* tetragonal KBiSn2O6 [P4mm, tetragonal]: DFT-r2SCAN calculated smallest valence-to-conduction band gap at the same k-point 2.512 eV
* orthorhombic InGa6As5Sb2 [Imm2, orthorhombic], external pressure of 4.5 GPa: DFT-r2SCAN cell length a 4.058 angstrom, lattice constant b 4.067 angstrom, c-axis length 40.21 angstrom, calculated density 5.761 g/cm3, mean nearest-neighbour distance 2.469 angstrom, minimum distance from Ga to its nearest neighbors 2.428 angstrom
* CsCl-type KH [Pm-3m, cubic], ε_biax = -1.2% in the (001) plane: PBE0 lowest zone-center optical phonon frequency (negative if imaginary) 418.4 cm-1
* tetragonal Zr2PdBi3 [P-4m2, tetragonal]: HISS (remark: without LO-TO splitting) ω_max(Γ) 172 cm-1
* rhombohedral ordered HgS0.2Se0.2Te0.6 [R3m, rhombohedral], -1% strain applied along the [0001] axis: DFT-r2SCAN strain energy 0.543 meV atom⁻¹, uniaxial tensile stress (negative in compression) -0.525 GPa
* rhombohedral ordered SnS0.2Se0.6Te0.2 [R3m, rhombohedral], -0.75% strain applied along the [0001] axis: DFT-PBEsol lowest zone-center optical phonon frequency (negative if imaginary) 20.37 cm-1
* trigonal Sc3LuO6 [P3m1, trigonal]: DFT-PBEsol (remark: without LO-TO splitting) ω_max(Γ) 598 cm-1
* La2Pd4Pt3AuAg2 [Pm]: PET-MAD-S 1.6 (machine-learned potential) G_Hill 39.55 GPa, aggregate Young's modulus Y (VRH) 106.9 GPa, highest Γ-point phonon frequency of the simulation cell 242.0 cm-1, mixing energy relative to LaPd2Pt2Ag and LaPd2Au2Ag in the Imm2 structure -2.339 meV atom⁻¹, isotropic Poisson ratio (VRH) 0.352, v_L (polycrystal) 3.725 km s⁻¹
* CaCu2GaSi [I4mm]: DFT-r2SCAN calculated density 5.233 g/cm3, mean nearest-neighbour distance 2.534 angstrom, cell length a 4.127 angstrom, c-axis length 9.875 angstrom, average distance from the Cu site to its 4 nearest neighbors 2.404 angstrom
* GdIr2Ga2 [I4/mmm]: WC calculated electronic band gap 0.00 eV
* tetragonal NbIrCo2 [P4/mmm, tetragonal], +1.6% (110) biaxial strain, out-of-plane dimension fixed: DFT-HSE06 (remark: without LO-TO splitting) ω_max(Γ) 252 cm-1
* Sr2Ca2SiGeO8 [C2]: rigid-ion Morse (force field) average volume per atom 14.8 Å3/atom
* tetragonal BaHgIn3 [I-4m2, tetragonal]: DFT-r2SCAN formation energy from the elements -0.49 eV/atom
* NbAsP [C2/m]: DFT-HSE06 formation energy from the elements -0.74 eV/atom
* B20 RuGe, ε_biax = +2.25% in the (111) plane: DFT-HSE06 calculated electronic band gap 0.58 eV [measured: unstrained RuGe (B20 cubic, P213): band gap = 0.15 eV (ceramic, electrical resistivity)]
* monoclinic ordered CdSiP1.5As0.5 [C2, monoclinic]: DFT-PBEsol v_t (polycrystal) 2.972 km s⁻¹, Debye temperature from elastic constants 354.8 K